Computed values

Within r2SCAN+rVV10, AlLiPo2 [P-4m2] is found to have a formation energy of -0.53 eV per atom.
Within r²SCAN, IrNi2Pt2Y [Cmmm] is found to have a net magnetic moment of 0.00 μB per atom.
Ga5NiSc [P4/mmm] was studied in r2SCAN+rVV10, where its calculated band gap equals 0.00 eV.
Within r²SCAN, Dy2O2Te [I4/mmm] is found to have a formation energy of -3.29 eV per atom.
AuLiSe [Cmme] was studied in r2SCAN+rVV10, where its volume equals 21.2 Å³ per atom.
Within r2SCAN+rVV10, from the optical spectrum, Cu4Te4I [Immm] is found to have a plasma energy of the free electrons of 5.40 eV.
Br2Cl5Cs3Pb2 [I4/mmm] was studied in r2SCAN+rVV10, where its net magnetic moment equals 0.00 μB per atom.
HLaO2 [Pmn21] was studied in r²SCAN, where its volume equals 13.2 Å³ per atom.
Sr3Ca3C6S2 [P21] was studied in BEEF-vdW, where its formation energy equals -0.72 eV per atom.
Hg2Nb2O7 [I41md] was studied in r2SCAN, of the electrons alone, at long wavelengths, where its refractive index equals 2.561 and its birefringence equals 0.053.
Ca3Cu2N3 [I4/mmm] was studied in GGA-PBE, where its net magnetic moment equals 0.00 μB per atom.
Experiment gives NbO5P (P4/n) a volume of 11.97 Å³/atom (298 K, diffraction). Within r²SCAN, NbO5P [C2/m] is found to have a volume of 13.3 Å³ per atom.